[PET-OMat-S (machine-learned potential)] MgHgSiGeAs4 (space group I-4): cell volume per atom = 25.3 Å3/atom
[PET-OMat-S (machine-learned potential)] ordered Ga₀.₂₅Al₀.₇₅As (space group P4̄m2): cell volume per atom = 23.6 Å3/atom
[MACE-MPA-0 (machine-learned potential)] alpha-V2O5 (space group Pmmn) (remark: doubtful: it relaxed to a cell whose proportions differ from the given one's by over 8%): cell volume per atom = 14.3 Å3/atom [measured: volume 12.91 Å³/atom (diffraction)]
[r2SCAN+SOC] wolframite indium tantalate (space group P2/c): cell volume per atom = 12.1 Å3/atom [measured: volume 11.98 Å³/atom (diffraction)]
[r2SCAN+SOC] NbMo2C2 (space group R-3m): cell volume per atom = 12.0 Å3/atom
[HSE06] YCuIn5 (space group P4/mmm): cell volume per atom = 23.3 Å3/atom
[rVV10] Te₂Se (space group P6₃mc), at 1.5 GPa: cell volume per atom = 30.3 Å3/atom
[HSE06] cesium lithium tin bromide CsLiSnBr₆ (space group P312): cell volume per atom = 38.8 Å3/atom
[MS-B86bl] BaSr₄N₂Te₂ (space group C2/m): cell volume per atom = 32.9 Å3/atom
[LDA] 1T-palladium diselenide: cell volume per atom = 18.9 Å3/atom [measured: PdSe2 (Pbca): volume 21.20 Å³/atom (diffraction)]
[r2SCAN+SOC] LaRh2Zn3 (space group P6/mmm): cell volume per atom = 17.4 Å3/atom
[PBEsol] magnesium lanthanum niobium oxide Mg₂LaNbO₆ (space group R3): cell volume per atom = 11.9 Å3/atom